{"formula": "InY2AlN4", "sg": "P-4m2", "xc": "DFT (PBE)", "density [g/cc]": 5.123, "average nearest-neighbour interatomic distance [angstrom]": 2.136, "unit cell dimension a [angstrom]": 3.736, "lattice constant c [angstrom]": 8.722, "mean bond length between the Y site and its 4 nearest neighbours [angstrom]": 2.257}
{"formula": "MoVS4", "sg": "No. 187", "xc": "PBE+D3(BJ)", "density [g/cc]": 4.522, "average nearest-neighbour interatomic distance [angstrom]": 2.369, "unit cell dimension a [angstrom]": 3.143, "lattice constant c [angstrom]": 11.81, "mean bond length between the Mo site and its 6 nearest neighbours [angstrom]": 2.396}
{"formula": "B2NSb", "sg": "P-6m2", "xc": "rev-vdW-DF2", "density [g/cc]": 4.161, "average nearest-neighbour interatomic distance [angstrom]": 1.944, "unit cell dimension a [angstrom]": 3.367, "mean bond length between the Sb site and its 3 nearest neighbours [angstrom]": 1.944}
{"formula": "cubic double perovskite ScPb2SbO6", "case": "+3% biaxial strain in the (001) plane", "xc": "DFT (PBEsol)", "density [g/cc]": 8.149, "average nearest-neighbour interatomic distance [angstrom]": 2.175, "shortest Sb–neighbor distance in the first coordination shell [angstrom]": 1.958, "longest Sb–neighbour distance in the first coordination sphere [angstrom]": 2.025, "lattice strain Δd/d_0 of the (001) planes [%]": -1.792}
{"formula": "Cu5Ni", "sg": "P-6m2", "xc": "DFT (PBEsol)", "density [g/cc]": 9.332, "average nearest-neighbour interatomic distance [angstrom]": 2.494, "unit cell dimension a [angstrom]": 2.499, "lattice constant c [angstrom]": 12.38, "mean bond length between the Ni site and its 12 nearest neighbours [angstrom]": 2.494}
{"formula": "beryllium sulfide (BeS)", "sg": "No. 136", "xc": "DFT (r2SCAN)", "density [g/cc]": 2.253, "average nearest-neighbour interatomic distance [angstrom]": 2.088, "unit cell dimension a [angstrom]": 5.913, "lattice constant c [angstrom]": 3.463, "mean bond length between the S site and its 4 nearest neighbours [angstrom]": 2.112, "experimental value": "BeS (cubic, F-43m): density 2.36 g/cm³ (298 K)"}
{"formula": "CdI2-type iridium ditelluride", "xc": "rev-vdW-DF2", "density [g/cc]": 10.06, "average nearest-neighbour interatomic distance [angstrom]": 2.672, "unit cell dimension a [angstrom]": 3.962, "lattice constant c [angstrom]": 5.432, "mean bond length between the Ir site and its 6 nearest neighbours [angstrom]": 2.672, "experimental value": "density 10.3 g/cm³ (X-ray density), a = 3.93, c = 5.393 Å (CdI2 type)"}
{"formula": "Lu4S5O", "sg": "No. 8", "xc": "DFT (PBE)", "density [g/cc]": 6.918, "average nearest-neighbour interatomic distance [angstrom]": 2.493, "unit cell dimension a [angstrom]": 16.46, "b [angstrom]": 3.889, "lattice constant c [angstrom]": 7.161, "∠(a, c) of the conventional cell [°]": 113.4}
{"formula": "Y2ScAlN4", "sg": "No. 166", "xc": "DFT-LDA", "density [g/cc]": 5.414, "average nearest-neighbour interatomic distance [angstrom]": 2.238, "unit cell dimension a [angstrom]": 3.225, "lattice constant c [angstrom]": 31.24, "mean bond length between the Al site and its 6 nearest neighbours [angstrom]": 2.161}
{"formula": "MgCdW2O8", "sg": "No. 3", "xc": "DFT (PBEsol)", "density [g/cc]": 7.428, "average nearest-neighbour interatomic distance [angstrom]": 1.898, "unit cell dimension a [angstrom]": 4.853, "b [angstrom]": 5.804, "lattice constant c [angstrom]": 5.020, "∠(a, c) of the conventional cell [°]": 91.13}
{"formula": "ordered CdS0.5Te0.5", "sg": "No. 123", "xc": "DFT (PBE)", "density [g/cc]": 6.445, "average nearest-neighbour interatomic distance [angstrom]": 2.915, "unit cell dimension a [angstrom]": 4.122, "lattice constant c [angstrom]": 5.831, "mean bond length between the Cd site and its 6 nearest neighbours [angstrom]": 2.915}
{"formula": "cotunnite-type strontium hydride", "xc": "DFT (PBEsol)", "density [g/cc]": 3.471, "average nearest-neighbour interatomic distance [angstrom]": 2.449, "unit cell dimension a [angstrom]": 6.247, "b [angstrom]": 3.813, "lattice constant c [angstrom]": 7.201, "mean bond length between the Sr site and its 9 nearest neighbours [angstrom]": 2.558, "experimental value": "density 3.27 g/cm³ (distorted PbCl2 type), a = 6.361, b = 3.857, c = 7.303 Å (293 K, diffraction, on the paper's own axes)"}
{"formula": "Cd2Co3Ni3C2", "sg": "No. 115", "xc": "DFT (PBEsol)", "density [g/cc]": 9.152, "average nearest-neighbour interatomic distance [angstrom]": 2.050, "unit cell dimension a [angstrom]": 3.790, "lattice constant c [angstrom]": 7.599, "mean bond length between the Cd site and its 12 nearest neighbours [angstrom]": 2.682}
{"formula": "rock-salt CdTe", "sg": "Fm-3m", "case": "+1% biaxial strain in the (001) plane", "xc": "DFT (PBEsol)", "density [g/cc]": 7.337, "average nearest-neighbour interatomic distance [angstrom]": 2.973, "shortest Cd–neighbor distance in the first coordination shell [angstrom]": 2.973, "longest Cd–neighbour distance in the first coordination sphere [angstrom]": 3.022, "lattice strain Δd/d_0 of the (001) planes [%]": -0.642, "experimental value": "unstrained CdTe (F-43m): density 5.851 g/cm³ (single crystal)"}
{"formula": "Ta5CrC3N3", "sg": "Imm2", "xc": "DFT (PBEsol)", "density [g/cc]": 12.73, "average nearest-neighbour interatomic distance [angstrom]": 2.032, "unit cell dimension a [angstrom]": 5.778, "b [angstrom]": 9.011, "lattice constant c [angstrom]": 5.187, "mean bond length between the Cr site and its 3 nearest neighbours [angstrom]": 1.931}
{"formula": "Ga2AlP3", "sg": "No. 20", "xc": "DFT (PBE)", "density [g/cc]": 3.442, "average nearest-neighbour interatomic distance [angstrom]": 2.381, "unit cell dimension a [angstrom]": 5.504, "b [angstrom]": 16.52, "lattice constant c [angstrom]": 5.506}
{"formula": "VNbN2", "sg": "P321", "xc": "DFT (PBEsol)", "density [g/cc]": 6.987, "average nearest-neighbour interatomic distance [angstrom]": 1.995, "unit cell dimension a [angstrom]": 5.046, "lattice constant c [angstrom]": 5.557, "average first-shell bond length around the V site [angstrom]": 2.055}
{"formula": "ordered W0.5Mo0.5", "sg": "No. 65", "xc": "DFT (PBE)", "density [g/cc]": 14.52, "average nearest-neighbour interatomic distance [angstrom]": 2.749, "unit cell dimension a [angstrom]": 3.170, "b [angstrom]": 4.492, "lattice constant c [angstrom]": 4.492, "minimum W–neighbor distance d_min [angstrom]": 2.749}
{"formula": "Sn3S2Se4", "sg": "No. 12", "case": "C2/m order with 44% unlike pairs", "xc": "PBE+D3(BJ)", "density [g/cc]": 5.523, "average nearest-neighbour interatomic distance [angstrom]": 2.646, "unit cell dimension a [angstrom]": 19.62, "b [angstrom]": 3.788, "lattice constant c [angstrom]": 5.954, "∠(a, c) of the conventional cell [°]": 90.45}
{"formula": "elpasolite-type Cs2AgInF6", "case": "-1.5% uniaxial strain along [001]", "xc": "DFT (r2SCAN)", "density [g/cc]": 5.409, "average nearest-neighbour interatomic distance [angstrom]": 2.338, "shortest Ag–neighbor distance in the first coordination shell [angstrom]": 2.375, "longest Ag–neighbour distance in the first coordination sphere [angstrom]": 2.461, "mean strain normal to the load axis [%]": 0.550}
{"formula": "Au2Sb", "sg": "No. 129", "xc": "DFT (PBE)", "density [g/cc]": 13.26, "average nearest-neighbour interatomic distance [angstrom]": 2.858, "unit cell dimension a [angstrom]": 4.253, "lattice constant c [angstrom]": 7.137, "average first-shell bond length around the Au site [angstrom]": 3.003}
{"formula": "Ta4WC5", "sg": "R-3m", "xc": "DFT (r2SCAN)", "density [g/cc]": 14.61, "average nearest-neighbour interatomic distance [angstrom]": 2.219, "unit cell dimension a [angstrom]": 3.146, "lattice constant c [angstrom]": 38.47, "mean bond length between the W site and its 6 nearest neighbours [angstrom]": 2.202}
{"formula": "In4Ga4Sb3As5", "sg": "P3m1", "xc": "DFT (PBE)", "density [g/cc]": 5.273, "average nearest-neighbour interatomic distance [angstrom]": 2.620, "unit cell dimension a [angstrom]": 4.335, "lattice constant c [angstrom]": 28.60, "mean bond length between the Sb site and its 4 nearest neighbours [angstrom]": 2.718}
{"formula": "germanium diselenide (GeSe2)", "sg": "No. 164", "xc": "PBE+D3(BJ)", "density [g/cc]": 5.743, "average nearest-neighbour interatomic distance [angstrom]": 2.573, "unit cell dimension a [angstrom]": 3.600, "lattice constant c [angstrom]": 5.941, "mean bond length between the Ge site and its 6 nearest neighbours [angstrom]": 2.573, "experimental value": "GeSe2 (amorphous): density 4.22 g/cm³"}